GGA-PBE predicts that NaV2O5 (space group Pmmn) (at 12 GPa) has a net magnetic moment of 0.04 μB/atom.

r²SCAN predicts that B6P (space group R-3m) (at 3 GPa) has a computed band gap of 2.68 eV. Measurements on B6P (R-3m) at ambient pressure find a band gap of 3.3 eV (300 K, indirect).

SevenNet-0 (machine-learned potential) predicts that Ti3Nb2Cr3N8 (space group Pm) has a volume of 9.8 Å³/atom.

PBE+D3(BJ) predicts that Sb2SSeTe (space group R3m) has a volume of 26.8 Å³/atom.

revTPSS gives MnCoNiGe (space group F-43m) a net magnetic moment of 1.27 μB/atom. Measurements on MnCoNiGe (alloy, Fm-3m) find a saturation moment per atom of 1.025 μB (5 K, magnetisation isotherm to 50 kOe).

GGA-PBEsol predicts that MgSnO3 (space group R32) has a computed band gap of 2.30 eV. Measurements on MgSnO3 (phase not stated) find an optical gap of 3.38 eV (film, direct allowed, spray-deposited from 1:1 Mg:Sn solution, annealed at 500 C, Tauc plot).

vdW-DF2 predicts that RhAg3Sn4 (space group P2/m) has a formation energy of 0.03 eV/atom.

PBE+D3(BJ) gives rock-salt KCl (space group Fm-3m) a mean electronic relative permittivity of 2.347, a long-wavelength refractive index (mean over directions) of 1.532 and a birefringence (extraordinary less ordinary index) of 0.000. When it is measured, the electronic permittivity is 2.13 (rock-salt, square of optical refractive index) and the refractive index is 1.46 (mid-IR optics).

GGA-PBE gives V4CP2 (space group P-62m) (uniaxial [11-20] strain of -4.5%, laterally clamped) a density of states within about 0.4 eV of the Fermi level of 0.606 states/eV per atom, an energy relative to the unstrained cell of 30.33 meV/atom and a uniaxial stress, positive in tension of -19.31 GPa.

PET-OMAD-S (machine-learned potential) predicts that WGePbO6 (space group P2) (at 0.5 GPa) has a volume of 19.5 Å³/atom.

PET-OMat-S (machine-learned potential) predicts that AlMoCo6 (space group P4/mmm) has a bulk modulus of 186 GPa.

GGA-PBE predicts that Sm3Co3Ga (space group Cmcm) has a lattice constant a of 4.205 Å, a lattice constant b of 10.10 Å and a lattice constant c of 13.06 Å.

SevenNet-l3i5 (machine-learned potential) predicts that ZrOSe (space group P213) has a volume of 17.1 Å³/atom.

LAK predicts that Nb4CN3 (space group Cmmm) has a density of states within about 0.2 eV of the Fermi level of 0.370 states/eV per atom.

SCAN gives PbLaAl2O6 (space group R32) a density of states within about 0.2 eV of the Fermi level of 0.241 states/eV per atom.

GGA-PBE predicts that Mo2CoNi (space group Pmmm) has a density of states within about 0.2 eV of the Fermi level of 0.759 states/eV per atom.

r²SCAN gives W2Mo2SeTe7 (space group Pm) ((001)-plane biaxial strain: +2%) a density of states within about 0.4 eV of the Fermi level of 0.301 states/eV per atom.

GGA-PBEsol predicts that Zr2Ta5C7 (space group C2/m) (-1.6% [001] uniaxial strain) has a lattice constant a of 10.59 Å, a lattice constant b of 3.191 Å, a lattice constant c of 9.384 Å, a density of 12.33 g/cm³, a mean distance to the nearest neighbour of 2.212 Å and a shortest distance from Zr to its first shell of neighbours of 2.238 Å.

PET-MAD-S 1.6 (machine-learned potential) gives hexagonal ZnSe (biaxially strained by +3% in the (0001) plane, cell otherwise fixed) an energy relative to the unstrained cell of 17.23 meV/atom and a mean in-plane stress, positive in tension of 3.798 GPa.

PET-OMat-S (machine-learned potential) predicts that InGaZnO4 (space group R3m) (-0.75% [1-100] uniaxial strain) has a volume of 12.1 Å³/atom.

LDA predicts that Hg2SSe (space group R3m) (lattice parameters set to Cd2SSe values) (remark: doubtful) has a shear modulus (Hill average) of 12.97 GPa, a Young's modulus (Hill average) of 36.69 GPa, an elastic constant C11 of 94.49 GPa, an elastic constant C12 of 62.40 GPa, an elastic constant C13 of 57.31 GPa and an elastic constant C33 of 102.2 GPa.

LDA gives Co4GeTi (space group P-6m2) (at 10 GPa) a density of states within about 0.2 eV of the Fermi level of 1.022 states/eV per atom.

PBE+D3(BJ) predicts that AuP2SbSe6 (space group C2) has a formation energy of -0.05 eV/atom.

GFN1-xTB (tight binding) gives W3MoSe8 (space group P-6m2) (at 4 GPa) a mean electron effective mass of 0.60 m_e.